DFT results

compound	symmetry	case	theory	result	experiment
MoWS4	-	two-dimensional structure	r²SCAN	lattice constant a 3.183 Å; b 5.514 Å; out-of-plane distance between the outermost atoms 3.114 Å	-
thortveitite-type Sc2Ge2O7	C2/m	Ni substituting for Ge, 1 in 8	HSE	lattice constant a 6.448 Å; b 8.816 Å; lattice parameter c 4.970 Å; mean distance between the dopant and its 4 nearest neighbours 1.837 Å; change in average atomic volume 0.611 %	-
spinel GeCu2O4	I41/amd	-	r²SCAN	lattice constant a 5.571 Å; lattice parameter c 9.773 Å	a = 5.594, c = 9.362 Å (50 K, neutron powder diffraction)
rhombohedral MgCaLi2Cl6	R3	Ca-site Zn, 1 in 4	r²SCAN	lattice constant a 6.427 Å; lattice parameter c 17.72 Å; mean distance between the dopant and its 6 nearest neighbours 2.518 Å; change in average atomic volume -2.331 %	-
trigonal WTiP2	P-3m1	W-site Mo, 1 in 9	r²SCAN	lattice constant a 3.237 Å; lattice parameter c 6.495 Å; mean distance between the dopant and its 6 nearest neighbours 2.471 Å; change in average atomic volume 0.035 %	-
monoclinic La3PSe2	C2/m	-	r²SCAN	lattice constant a 7.444 Å; b 12.90 Å; lattice parameter c 7.497 Å	-
rhombohedral Zr3Sc5N8	R-3m	N-site C (next to 3 Sc and 3 Zr), 1 in 16	r²SCAN	lattice constant a 6.434 Å; lattice parameter c 15.74 Å; mean distance between the dopant and its 6 nearest neighbours 2.270 Å; change in average atomic volume 0.705 %	-
hexagonal ZrY2Mg6	P6/mmm	-	GGA-PBEsol	lattice constant a 8.850 Å; lattice parameter c 3.180 Å	-
tetragonal Nb3Se12I	P4/mnc	-	GGA-PBEsol	lattice constant a 9.402 Å; lattice parameter c 19.03 Å; calculated density 5.343 g/cc; average nearest-neighbor distance ⟨dNN⟩ 2.480 Å; mean bond length at the Nb site for 8-fold coordination 2.650 Å	a = 9.489, c = 19.13 Å (tetragonal)
Heusler SnCo2Ti	Fm-3m	-	GGA-PBEsol	lattice constant a 6.004 Å; calculated density 8.731 g/cc; average nearest-neighbor distance ⟨dNN⟩ 2.600 Å; smallest interatomic separation 2.600 Å	a = 6.07 Å (L2_1), density = 8.49 g/cm³ (AlCu2Mn type, X-ray density)
tetragonal Bi2SnMg	I-42d	Sn-site Pb, 25% Pb	GGA-PBEsol	lattice constant a 6.742 Å; lattice parameter c 13.27 Å; mean distance between the dopant and its 4 nearest neighbours 2.986 Å; change in average atomic volume 1.095 %	-
Ni5Sn	R32	Co substituting for Ni (next to 9 Ni and 3 Sn), 1 in 20	GGA-PBEsol	lattice constant a 4.418 Å; lattice parameter c 12.54 Å; mean distance between the dopant and its 12 nearest neighbours 2.545 Å; change in average atomic volume 0.148 %	-